Ga2TeSe (P4/mmm) by PBEsol -> volume 21.7 Å3/atom
GdN (#225), -0.5% biaxial strain in the (110) plane by PBE -> volume 15.4 Å3/atom [lab value: unstrained GdN (Fm-3m): volume = 15.62 Å³/atom (diffraction)]
V₂MnRbO₇ (#13) by PBE+U -> a-axis length 8.477 Å, b lattice parameter 5.089 Å, c-axis lattice parameter 7.001 Å, lattice parameter β (conventional cell) 100.7 deg
RuNiCuAl2 (I4mm) by MACE-MPA-0 (machine-learned potential) -> modulus of rigidity (Hill average) 57.48 GPa, isotropic Young's modulus in the Voigt–Reuss–Hill (VRH) scheme 152.9 GPa, C11 174.9 GPa, C12 147.7 GPa, C13 121.3 GPa, C33 217.7 GPa
GeBi₂Ga₂Te₇ (#156), at 3 GPa by r2SCAN+rVV10 -> volume 28.1 Å3/atom
SnZrSr₂O₆ (#83), +1% biaxial strain in the (001) plane by AM05 -> calculated lowest direct band-gap energy E_dir 3.765 eV
Ti₁₁MgSi₈ (#83) by r2SCAN -> electronic density of states near the Fermi level (within about 0.4 eV) 0.683 states/eV per atom
SnHfPb₂O₆ (#87) by PBE -> formation energy per atom -1.99 eV per atom
EuLi₂ (#227) by PBEsol -> calculated density 3.455 g/cm^3, mean distance to the closest neighbouring atom 3.218 Å, a-axis length 8.607 Å, average of the 16 shortest interatomic distances from the Eu site 3.608 Å
hcp Ag, +1.5% biaxial strain in the (0001) plane by r2SCAN -> volume 17.6 Å3/atom [lab value: unstrained Ag (P63/mmc): volume = 17.81 Å³/atom (diffraction)]
rocksalt ZrN by PET-MAD-S 1.6 (machine-learned potential) (remark: without LO-TO splitting) -> maximum zone-center phonon frequency (no LO-TO splitting) 476 cm^-1
AlGa₂PAs₂ (#156) by SCAN -> direction-averaged hole mass mh (harmonic mean) 0.166 mₑ
Al₂InBP₄ (#160) by PET-MAD-S 1.6 (machine-learned potential) -> lowest optical phonon frequency at Γ (imaginary shown as negative) 58.71 cm^-1
orthorhombic ZnGeN2 (Pna21) by revPBE+D3(BJ) -> formation energy per atom -0.34 eV per atom
GaCuAsCl (#9) by PBE -> shortest Cl–X distance (X in the first shell) 2.307 Å, longest Cl bond length in the first coordination shell 2.626 Å
BaS (#225), on the lattice of PbS by AM05 (remark: without LO-TO splitting) -> maximum zone-center phonon frequency (no LO-TO splitting) 208 cm^-1 [lab value: unstrained BaS (NaCl type, Fm-3m): zone-centre TO phonon = 158 cm⁻¹]